Calculated properties

Task: estimate the PBEsol result for zinc tungstate (ZnWO₄) [I4₁/a].
Answer: ΔE_f -1.86 eV atom⁻¹
In experiments on ZnWO4 (P2/c), the formation enthalpy is -293 kcal/mol, or -2.12 eV/atom (298 K).

Task: estimate the HSE06 result for La₂YBiTe₂ [Imm2] (uniaxially strained by -2.4% along [001]).
Answer: mean atomic volume 32.7 Å³ per atom

Q: What does r2SCAN+D3(BJ) give for Ti₃TeSe [Cmcm] (remark: doubtful)?
A: The electronic DOS in a window of about ±0.2 eV centered on the Fermi energy is 0.621 states/eV per atom.

Q: What does PET-OMAD-S (machine-learned potential) give for NaBeAs [P6₃/mmc] (-2% (10-10) biaxial strain)?
A: The energy relative to the unstrained structure is 5.136 meV per atom and the ⟨σ_∥⟩ (tension positive) is -2.288 GPa.

Task: estimate the LAK result for HfWN₂ [P-6] (-0.8% (10-10) biaxial strain).
Answer: electronic DOS in a window of about ±0.4 eV centered on the Fermi energy 0.145 states/eV per atom

Q: What does N12-SX give for CuSnBi [I4mm]?
A: The electronic DOS in a window of about ±0.2 eV centered on the Fermi energy is 0.321 states/eV per atom.

Q: What does PBE+U give for Ba2CoCrO5 [Ima2]?
A: The mean atomic volume is 16.2 Å³ per atom.

Task: estimate the PBEsol+SOC result for Na₂FeH₄ [I4/mmm].
Answer: electronic DOS in a window of about ±0.2 eV centered on the Fermi energy 0.454 states/eV per atom and largest single-atom μ_orb (magnitude) 0.096 μB

Q: What does r2SCAN give for ordered Mg₀.₂₅Zn₀.₇₅Po [P-43m]?
A: The average electron effective mass is 0.03 m₀.

Q: What does WC give for Ag2HfSSe2 [C2/m]?
A: The directionally averaged hole effective mass (harmonic mean) is 0.692 m₀.

Q: What does r2SCAN give for AlNbRu₄Co₂ [Pmm2]?
A: The mean atomic volume is 13.2 Å³ per atom.

Task: estimate the PBEsol result for fct iron platinum (at 2 gigapascals).
Answer: mean atomic volume 13.3 Å³ per atom
Measurements on FePt (P4/mmm) at ambient pressure find a volume of 13.70 Å³/atom (diffraction).

Task: estimate the PBEsol result for Cu₂CdSiS₄ [Aem2].
Answer: ΔE_f -0.44 eV atom⁻¹

Task: estimate the r2SCAN result for B₆As₅Sb [Cm] (-2% (001) biaxial strain).
Answer: directionally averaged hole effective mass (harmonic mean) 0.222 m₀, energy relative to the unstrained structure 11.85 meV per atom and ⟨σ_∥⟩ (tension positive) -6.721 GPa

Q: What does PBEsol give for ordered Fe₃Sn₀.₅Si₀.₅ [P4/mmm] (FM)?
A: The cell length a is 3.958 Å, the D_calc is 8.509 g/cm³ and the average distance from each atom to its closest neighbor is 2.445 Å.

Q: What does HSE06 give for V3Cr3Ge2 [R32]?
A: The mean atomic volume is 12.2 Å³ per atom.